Simulation summary

Within r2SCAN+rVV10, monoclinic RbCuBr2F (No. 11) is found to have an atomic volume of 24.5 Å^3/atom.
orthorhombic La2Ga4Al3 (No. 64) was studied in DFT-r2SCAN, where its ε″ (interband, 0.5 eV) equals 95, its ε″ (interband, 0.75 eV) equals 58, its ε″ (interband, 1 eV) equals 46, its ε″ (interband, 1.25 eV) equals 45, its ε″ (interband, 1.5 eV) equals 46 and its ε″ (interband, 2 eV) equals 31.
Within DFT-r2SCAN, LaPdAuSn (P-6m2) is found to have a CIELAB lightness L* of 72, a CIELAB a* (+ red, − green) of -3, a color parameter b* of 9 and a chroma (C*_ab) of 9.
triclinic C20H16N4O4 (No. 2) was studied in r2SCAN+rVV10, where its average net Bader charge per C atom equals 0.36 e, its average net Bader charge per H atom equals 0.21 e, its average net Bader charge per O atom equals -1.26 e and its average net Bader charge per N atom equals -1.37 e.
Within DFT-r2SCAN, orthorhombic Y2GaP (No. 63) is found to have an atomic volume of 23.6 Å^3/atom.
tetragonal La5Si3O (No. 140) was studied in DFT-r2SCAN, where its average net Bader charge per La atom equals 1.35 e, its average net Bader charge per Si atom equals -1.79 e and its average net Bader charge per O atom equals -1.39 e.
Within DFT-r2SCAN, Hf4TiC5 (I4/m) is found to have a DOS at the Fermi level of 0.12 per eV per atom.
Within r2SCAN shifted to the HSE06 gap, double perovskite Ca2GaNbO6 is found to have an optical absorption edge at 1 μm⁻¹ (direct transitions only) of 5.52 eV, a calculated absorption edge offset above E_g of 0.16 eV, an optical absorption edge at 10 μm⁻¹ (direct transitions only) of 5.59 eV, an absorption coefficient at 589 nm from direct transitions of 0.00 per μm and a theoretical maximum power conversion efficiency of a 0.5 μm thick solar cell from direct absorption of 0.0 %.
Within DFT-r2SCAN, Au4In3Ga (P2/c) is found to have a (ρλ)_max (worst transport axis) of 12.8 ×10⁻¹⁶ Ω m².
monoclinic Ag8Al2Sn (No. 12) was studied in DFT-r2SCAN, where its atomic volume equals 17.4 Å^3/atom.
Within r2SCAN+rVV10, triclinic Ag3Br5 (No. 2) is found to have an E_form of -0.28 eV/atom.
Br2F5 (P-1) was studied in r2SCAN+rVV10, where its CBM effective mass equals 19.00 m₀.
Within r2SCAN+rVV10, monoclinic SiBrCl (No. 9) is found to have an electric field gradient V_zz at Cl of 19.8 ×10²¹ V/m², an electric field gradient asymmetry η at the chlorine nucleus of 0.04, a magnitude of the Cl quadrupole coupling constant of 39.2 MHz and a highest zero-field quadrupole resonance frequency of the Cl nuclei of 19.6 MHz.
orthorhombic K2CdHBr5 (No. 36) was studied in r2SCAN+rVV10 shifted to the HSE06 gap, where its static refractive index n(0) equals 1.81, its ion-clamped dielectric constant equals 3.27, its n(589 nm) equals 1.85, its Δn (long-wavelength limit) equals 0.004, its Δn(589 nm) equals 0.005 and its Abbe's number equals 28.
Within r2SCAN+rVV10, tetragonal BaAgS2 (No. 123) is found to have an ε″ (interband, 0.5 eV) of 0.93, an ε″ (interband, 0.75 eV) of 2.4, an ε″ (interband, 1 eV) of 3.8, an ε″ (interband, 1.25 eV) of 4.5, an ε″ (interband, 1.5 eV) of 4.5 and an ε″ (interband, 2 eV) of 1.9.
Within r2SCAN+rVV10, rhombohedral Bi2Se3 (R-3m) is found to have an in-plane (ab) electron effective mass of 0.13 m₀ and an effective electron mass in the c direction of 0.66 m₀. Experiment gives it an electron mass of 0.12 m_e (rhombohedral tetradymite, single crystal, in the basal plane, Shubnikov-de Haas oscillations) and an electron mass of 0.25 m_e (9e+19 carriers per cm³, along c, high carrier concentration, nonparabolic band, Shubnikov-de Haas).
orthorhombic BaCeCuS3 (No. 63) was studied in r2SCAN+rVV10 shifted to the HSE06 gap, where its static refractive index n(0) equals 2.26, its ion-clamped dielectric constant equals 5.12, its n(589 nm) equals 2.35, its Δn (long-wavelength limit) equals 0.084, its Δn(589 nm) equals 0.102 and its optical absorption edge at 1 μm⁻¹ (direct transitions only) equals 3.08 eV.
hexagonal Ba5Rh3 (No. 193) was studied in DFT-r2SCAN, where its atomic volume equals 32.1 Å^3/atom.
triclinic C6H14Cl5MoN2O2 (No. 2) was studied in DFT-HSE06, where its calculated bandgap equals 2.98 eV.
Within DFT-r2SCAN, V4Mo3Cr2 (C2/m) (remark: metallic, and in good metals electrons carry most of the heat) is found to have a K/G of 3.26, a compressional wave velocity of 6.42 km/s, a shear wave velocity of 3.00 km/s, an average speed of sound of 3.37 km/s, a Debye characteristic temperature of 421 K and a minimal lattice thermal conductivity (k_min) of 1.2 W m⁻¹ K⁻¹.
rhombohedral Y3Pt7Ag2 (No. 166) was studied in DFT-r2SCAN, where its shear modulus equals 49.2 GPa, its modulus of elasticity equals 134 GPa, its Poisson's ratio (μ) equals 0.36, its mass density equals 13.7 g/cc, its bulk modulus equals 165 GPa and its universal elastic anisotropy (A_U) equals 1.1.
orthorhombic CaW2B6 (No. 71) was studied in DFT-r2SCAN, where its ε″ (interband, 0.5 eV) equals 44, its ε″ (interband, 0.75 eV) equals 38, its ε″ (interband, 1 eV) equals 25, its ε″ (interband, 1.25 eV) equals 18, its ε″ (interband, 1.5 eV) equals 16 and its ε″ (interband, 2 eV) equals 15.
Within r2SCAN+rVV10, hexagonal Pr2Co2I (No. 194) is found to have a 400–700 nm absorption cross section per volume of a sphere in water in the small-particle limit of 17 μm²/μm³ and a 700–1350 nm absorption cross section per volume of a sphere in water in the small-particle limit of 6.2 μm²/μm³.
Within DFT-HSE06, orthorhombic YTaO2(TeO3)2 (No. 64) is found to have a calculated E_g^dir of 4.33 eV, a calculated SOC-corrected band gap of 4.21 eV and a calculated minimum direct band gap with spin-orbit coupling of 4.29 eV.
triclinic C12H9N3O2S (No. 2) was studied in DFT-HSE06, where its calculated bandgap equals 3.18 eV.
Within r2SCAN+rVV10, monoclinic CuSnBr3 (No. 12) is found to have an atomic volume of 28.2 Å^3/atom.
Within DFT-r2SCAN, orthorhombic lead zirconium oxide (No. 32) is found to have a bulk modulus B_0 of 121 GPa. As measured, PbZrO3 (orthorhombic (I), Pbam) has a bulk modulus of 154 GPa (K0' fixed at 4, Birch-Murnaghan fit, X-ray diffraction).
rhombohedral CoAu6Zn12 (No. 166) was studied in DFT-r2SCAN, where its atomic volume equals 15.8 Å^3/atom.
rhombohedral Bi2Ge3S6 (No. 160) was studied in r2SCAN+rVV10, where its D(E_F) with spin-orbit interaction equals 0.21 per eV per atom.
NbCo2Pd (P4/mmm) was studied in DFT-r2SCAN, where its calculated bandgap equals 0.00 eV.
rhombohedral CdMoF6 (No. 148) was studied in r2SCAN+U, where its valence band edge splitting ΔE_v between spin channels equals 2.66 eV and its fully spin-polarised energy range at the bottom of the conduction band equals 1.14 eV.
cubic La2Rh2O7 (No. 227) was studied in DFT-r2SCAN, where its CIELAB lightness L* equals 58, its CIELAB a* (+ red, − green) equals -4, its color parameter b* equals -8 and its chroma (C*_ab) equals 9.